{"formula": "K₃Ta₂AsS₁₁", "sg": "Cc", "xc": "rev-vdW-DF2", "calculated smallest valence-to-conduction band separation at the same k-point [eV]": 1.83, "measured": "optical gap = 2.21 eV (powder, electronic absorption spectroscopy)"}
{"formula": "KFeO₂", "sg": "Pbca", "xc": "DFT-r2SCAN", "calculated smallest valence-to-conduction band separation at the same k-point [eV]": 2.77}
{"formula": "Rb₅Li₆B₁₁O₂₂", "sg": "C2", "xc": "RPBE", "calculated smallest valence-to-conduction band separation at the same k-point [eV]": 4.50}
{"formula": "Cd₄P₂I₃", "sg": "Pbca", "xc": "r2SCANh", "calculated smallest valence-to-conduction band separation at the same k-point [eV]": 2.47}
{"formula": "CuP2", "sg": "P21/c", "xc": "r2SCAN0", "calculated smallest valence-to-conduction band separation at the same k-point [eV]": 2.36}
{"formula": "CdCl₂", "sg": "R-3m", "case": "cell and ions relaxed in r2SCAN+rVV10", "xc": "PBEsol-1/2", "calculated smallest valence-to-conduction band separation at the same k-point [eV]": 5.27, "measured": "band gap = 6.4 eV (single crystal, near-normal-incidence reflectance)"}
{"formula": "NaInO₂", "sg": "R-3m", "case": "geometry optimized with r2SCAN", "xc": "QSGW with the vertex", "calculated smallest valence-to-conduction band separation at the same k-point [eV]": 5.14, "measured": "band gap = 3.9 eV (powder)"}
{"formula": "Pb₂NbO₂(SeO₃)₂Cl", "sg": "P2₁", "case": "geometry optimized with r2SCAN", "xc": "G₀W₀@r2SCAN, plus r2SCAN's shift by spin-orbit coupling", "calculated smallest valence-to-conduction band separation at the same k-point [eV]": 4.48}
{"formula": "sillenite Bi₁₂GeO₂₀", "xc": "DFT-r2SCAN", "calculated smallest valence-to-conduction band separation at the same k-point [eV]": 3.27}
{"formula": "rock-salt SrTe", "sg": "Fm-3m", "xc": "HSE06, corrected for spin-orbit coupling", "calculated smallest valence-to-conduction band separation at the same k-point [eV]": 3.03, "measured": "smallest direct gap = 3.6 eV (optical spectroscopy)"}
{"formula": "InSb₂S₄Cl", "sg": "C2/m", "case": "cell and ions relaxed in r2SCAN+rVV10", "xc": "DFT-HSE06", "calculated smallest valence-to-conduction band separation at the same k-point [eV]": 2.25, "measured": "band gap = 1.8 eV (UV-vis diffuse reflectance)"}
{"formula": "CsGeB3O7", "sg": "Pna21", "xc": "RPBE", "calculated smallest valence-to-conduction band separation at the same k-point [eV]": 4.46, "measured": "band gap = 5.76 eV"}
{"formula": "skutterudite IrSb₃", "case": "geometry optimized with r2SCAN", "xc": "LC-ωPBE", "calculated smallest valence-to-conduction band separation at the same k-point [eV]": 4.79}
{"formula": "LiNb₃O₈", "sg": "P2₁/c", "xc": "B3LYP", "calculated smallest valence-to-conduction band separation at the same k-point [eV]": 5.00, "measured": "band gap = 3.76 eV (powder, diffuse reflectance)"}
{"formula": "Cs₂ZnGe₃Te₈", "sg": "P2₁2₁2₁", "case": "cell and ions relaxed in r2SCAN+rVV10", "xc": "G₀W₀@r2SCAN", "calculated smallest valence-to-conduction band separation at the same k-point [eV]": 1.40, "measured": "band gap = 1.07 eV (orthorhombic)"}
{"formula": "InGaO₃ II", "case": "geometry optimized with r2SCAN", "xc": "HSE06 with spin-orbit coupling", "calculated smallest valence-to-conduction band separation at the same k-point [eV]": 3.51, "measured": "InGaO3 (β-Ga2O3 type, C2/m): band gap = 3.3 eV (approximate)"}
{"formula": "anti-La2O3-type Mg₃Sb₂", "xc": "LAK", "calculated smallest valence-to-conduction band separation at the same k-point [eV]": 1.66}
{"formula": "α-Li₃N", "xc": "BEEF-vdW", "calculated smallest valence-to-conduction band separation at the same k-point [eV]": 1.28}
{"formula": "hexagonal YMnO₃", "sg": "P6₃cm", "xc": "PBE0", "calculated smallest valence-to-conduction band separation at the same k-point [eV]": 3.40, "measured": "optical gap = 1.35 eV (powder, absorption edge)"}
{"formula": "Tl₄Ta₂S₁₁", "sg": "P-1", "xc": "HSEsol", "calculated smallest valence-to-conduction band separation at the same k-point [eV]": 2.18}
{"formula": "2H-WSe₂", "case": "cell and ions relaxed in r2SCAN+rVV10", "xc": "QSGW with the vertex", "calculated smallest valence-to-conduction band separation at the same k-point [eV]": 1.85, "measured": "smallest direct gap = 1.71 eV (2H, 77 K, A exciton transition energy, exciton binding not added)"}
{"formula": "ZrTe₃O₈", "sg": "Ia-3", "xc": "r2SCANh", "calculated smallest valence-to-conduction band separation at the same k-point [eV]": 5.05}
{"formula": "hematite (Fe₂O₃)", "xc": "r2SCANh", "calculated smallest valence-to-conduction band separation at the same k-point [eV]": 2.88, "measured": "smallest direct gap = 2.58 eV (corundum, photoelectrochemical spectral response)"}
{"formula": "NaInSe2", "sg": "R-3m", "case": "on the r2SCAN structure", "xc": "G₀W₀@r2SCAN", "calculated smallest valence-to-conduction band separation at the same k-point [eV]": 2.51}
{"formula": "Cu₂MgSiS₄", "sg": "Pmn2₁", "case": "geometry optimized with r2SCAN", "xc": "HLE17", "calculated smallest valence-to-conduction band separation at the same k-point [eV]": 2.53, "measured": "band gap = 3.2 eV (orthorhombic)"}
{"formula": "KY(TeO3)2", "sg": "Pnma", "case": "on the r2SCAN structure", "xc": "PBE0", "calculated smallest valence-to-conduction band separation at the same k-point [eV]": 4.97}
{"formula": "cubic double perovskite Ba₂MgWO₆", "case": "geometry optimized with r2SCAN", "xc": "PBE0", "calculated smallest valence-to-conduction band separation at the same k-point [eV]": 5.16}
{"formula": "ZnTe", "sg": "F-43m", "case": "on the r2SCAN+rVV10 structure", "xc": "G₀W₀@HSE06", "calculated smallest valence-to-conduction band separation at the same k-point [eV]": 2.82, "measured": "band gap = 2.26 eV (bulk)"}
{"formula": "rutile MgF2", "sg": "P42/mnm", "case": "on the r2SCAN structure", "xc": "r2SCAN0", "calculated smallest valence-to-conduction band separation at the same k-point [eV]": 10.81, "measured": "band gap = 12.4 eV (reflectance)"}
{"formula": "Cs₃Nb₂AsSe₁₁", "sg": "Cc", "xc": "vdW-DF-cx", "calculated smallest valence-to-conduction band separation at the same k-point [eV]": 1.20}
{"formula": "beta-GaS", "case": "cell and ions relaxed in r2SCAN+rVV10", "xc": "LC-ωPBE", "calculated smallest valence-to-conduction band separation at the same k-point [eV]": 7.61, "measured": "smallest direct gap = 2.8 eV (298 K, approximate one-photon absorption edge)"}
{"formula": "spinel Ag₂WO₄", "case": "geometry optimized with r2SCAN", "xc": "r2SCANh", "calculated smallest valence-to-conduction band separation at the same k-point [eV]": 3.00, "measured": "band gap = 3.21 eV (powder, diffuse reflectance)"}